- AlB2-type erbium disilicide: DFT-PBEsol lattice constant a 4.061 Å, lattice constant c 3.798 Å; vs measured: a = 3.78 Å (hexagonal)
- eta-TiNi3 [P63/mmc, #194]: DFT (r2SCAN) volume 11 Å³ per atom; vs measured: volume 11.67 Å³/atom (diffraction)